First-principles data

| Compound | Symmetry | System | Theory | Remark | Top optical phonon [cm⁻¹] | measured |
|---|---|---|---|---|---|---|
| Si3Sn | P-4m2 | +1.6% biaxial strain in the (001) plane | r²SCAN | without LO-TO splitting | 444 | - |
| Zn2SeTe | P3m1 | -1.5% biaxial strain in the (11-20) plane | r²SCAN | without LO-TO splitting | 219 | - |
| ordered Ge$_{0.125}$Si$_{0.875}$ | P$\bar{4}$m2 | under biaxial strain of -3% in the (001) plane, other dimensions fixed | GFN1-xTB (tight binding) | without LO-TO splitting | 487 | - |
| MgPdO$_{2}$ | Pmna | - | SevenNet-0 (machine-learned potential) | without LO-TO splitting | 562 | - |
| cubic indium nitride | - | under uniaxial strain of +3% in the [110] direction | GGA-PBEsol | without LO-TO splitting | 453 | InN (F-43m): highest zone-centre phonon = 457 cm⁻¹ (film, Raman scattering) |
| CdZnSeTe | P3m1 | +1% biaxial strain in the (0001) plane | GGA-PBEsol | without LO-TO splitting | 183 | - |
| RbMgBO$_{3}$ | P6$_{3}$/mmc | - | MACE-MPA-0 (machine-learned potential) | without LO-TO splitting | 1054 | - |
| SiGe | Imm2 | +1% biaxial strain in the (001) plane | GFN1-xTB (tight binding) | without LO-TO splitting | 423 | Si0.5Ge0.5 (diamond-type random alloy, Fd-3m): highest zone-centre phonon = 490 cm⁻¹ (film, 300 K, Raman scattering) |